Compound  Symmetry  Case  experimental value  Functional  Calculated widest gap near the Fermi level [eV]  Calculated gap between filled and empty levels [eV]
rhombohedral ordered Ge0.125Si0.875C  R3m  -  -  B3LYP  2.941  2.941
hexagonal ordered In0.25Ga0.75N  P63mc  neutral nitrogen monovacancy (site 2 of 2), periodic cell with 32 atoms  In0.25Ga0.75N (alloy, P63mc): band gap = 2.55 eV (film, 105 nm, 295 K, optical transmission)  GGA-PBE  1.337  0.000